rock-salt AgF (Fm-3m) was studied in PET-OMAD-S (machine-learned potential), where its average volume per atom equals 15 Å3/atom. As measured, AgF (Fm-3m) has a volume of 14.89 Å³/atom (diffraction).

hexagonal ZnSe (+1% biaxial strain parallel to (0001)) was studied in Stillinger-Weber (force field), where its average volume per atom equals 23 Å3/atom. Experiment gives unstrained ZnSe (P63mc) a volume of 22.39 Å³/atom (diffraction).